{"compound": "ordered Cs0.5Rb0.5", "space_group": "P4/mmm", "system": "ε_biax = -1.2% in the (001) plane", "method": "DFT (PBE)", "DOS near EF (about ±0.2 eV) [states/eV per atom]": 1.017, "mean carrier speed at the Fermi energy [10⁵ m/s]": 4.682}
{"compound": "GeSi4", "space_group": "R3m", "method": "PET-MAD-S 1.6 (machine-learned potential)", "mean atomic volume [Å³ per atom]": 21}
{"compound": "NbBiS2Se2", "system": "two-dimensional structure", "method": "DFT (PBEsol)", "computed minimum direct energy gap [eV]": 0.316}
{"compound": "ordered Mg0.5Hg0.5Se0.5Te0.5", "space_group": "R3m", "system": "-4.5% strain along [1-100], no Poisson relaxation", "method": "HSE06@PBE", "computed band-gap energy [eV]": 0.9}
{"compound": "CoMn", "space_group": "P4/mmm", "system": "ε_biax = -1% in the (110) plane", "method": "WC", "computed band-gap energy [eV]": 0.0}
{"compound": "Mo6NaSe8", "space_group": "R-3", "system": "ε_biax = +3% in the (10-10) plane", "method": "GFN1-xTB (tight binding)", "mean atomic volume [Å³ per atom]": 21, "experimental value": "unstrained Mo6NaSe8 (R-3): volume = 20.66 Å³/atom (300 K, diffraction)"}
{"compound": "NiAs-type NiBi", "space_group": "P63/mmc", "method": "WC", "computed band-gap energy [eV]": 0.0, "experimental value": "band gap = 0 eV (B8_1, a metal, no gap)"}
{"compound": "ordered InP0.25As0.5Sb0.25", "space_group": "R3m", "system": "ε_biax = -2.25% in the (0001) plane", "method": "DFT (PBE)", "(0001) out-of-plane strain [%]": 1.300}
{"compound": "RuTaN2", "space_group": "P-6m2", "method": "DFT (PBE)", "DOS near EF (about ±0.2 eV) [states/eV per atom]": 0.900, "mean carrier speed at the Fermi energy [10⁵ m/s]": 2.576}
{"compound": "Pd9V5P7", "space_group": "Amm2", "method": "DFT (PBE)", "unit-cell parameter a [Å]": 3.576, "b-axis length [Å]": 26.43, "lattice constant c [Å]": 6.313}
{"compound": "NbFe2", "space_group": "P63/mmc", "system": "using the Fe2Mo cell parameters", "method": "DFT (PBEsol)", "magnetization M [Bohr magnetons per atom]": 0.1}
{"compound": "BiLi4H4", "space_group": "I4/m", "method": "PET-OMat-S (machine-learned potential)", "remark": "doubtful: it relaxed to a cell whose proportions differ from the given one's by over 8%", "elastic stiffness coefficient c11 [GPa]": 16.44, "elastic stiffness coefficient c12 [GPa]": 41.16, "elastic stiffness coefficient c13 [GPa]": 25.39, "elastic stiffness coefficient c33 [GPa]": 62.64, "elastic stiffness coefficient c44 [GPa]": 19.04}
{"compound": "TiLi7O6", "space_group": "R3", "method": "DFT (PBEsol)", "DOS near EF (about ±0.4 eV) [states/eV per atom]": 0.371}
{"compound": "MoTaC2", "space_group": "R-3m", "method": "SCAN", "remark": "doubtful: it includes the strain energy of another functional's geometry", "ΔEf [eV/atom]": -0.2}
{"compound": "NaSb", "space_group": "P4/mmm", "system": "ε_biax = +1% in the (001) plane", "method": "WC", "DOS near EF (about ±0.2 eV) [states/eV per atom]": 0.323, "mean carrier speed at the Fermi energy [10⁵ m/s]": 11.51}
{"compound": "NiB (nickel monoboride)", "space_group": "P63/mmc", "system": "using the RhB cell parameters", "method": "DFT (PBEsol)", "magnetization M [Bohr magnetons per atom]": 0.0}
{"compound": "β-cobalt", "method": "DFT (PBE)", "θD from the mean sound velocity [K]": 499.4, "experimental value": "Debye temperature = 410 K (cubic)"}
{"compound": "ordered Zn3P1.5As0.5", "space_group": "R-3m", "method": "r2SCAN meta-GGA", "ΔEf [eV/atom]": -0.1}
{"compound": "NaBrF2", "space_group": "R-3m", "method": "PBE+SOC", "mean atomic volume [Å³ per atom]": 20}
{"compound": "SnGe4C", "space_group": "P3m1", "method": "rSCAN", "DOS near EF (about ±0.2 eV) [states/eV per atom]": 0.125}
{"compound": "NbTi2HfN4", "space_group": "P2/m", "method": "r2SCAN meta-GGA", "DOS near EF (about ±0.2 eV) [states/eV per atom]": 0.422}
{"compound": "Au (gold)", "space_group": "Fm-3m", "method": "RPBE", "DOS near EF (about ±0.2 eV) [states/eV per atom]": 0.297, "mean carrier speed at the Fermi energy [10⁵ m/s]": 13.19, "GH [GPa]": 15.87, "isotropic Young's modulus in the Voigt–Reuss–Hill (VRH) scheme [GPa]": 45.61, "elastic stiffness coefficient c11 [GPa]": 134.0, "elastic stiffness coefficient c12 [GPa]": 114.8, "experimental value": "shear modulus = 28.5 GPa (polycrystal, hard drawn), Young's modulus = 79 GPa (fcc), C11 = 186 GPa (single crystal, 298 K, adiabatic), C12 = 169.7 GPa (single crystal, 0 K)"}
{"compound": "Bi3Ag2", "space_group": "P-3m1", "method": "r2SCAN meta-GGA", "DOS near EF (about ±0.2 eV) [states/eV per atom]": 0.425}
{"compound": "ordered GaSe0.5S0.5", "system": "two-dimensional structure, isotropic in-plane strain of +1%", "method": "CHGNet 0.3.0 (machine-learned potential)", "remark": "without LO-TO splitting", "highest phonon wavenumber at q = 0 (without LO–TO splitting) [1/cm]": 222}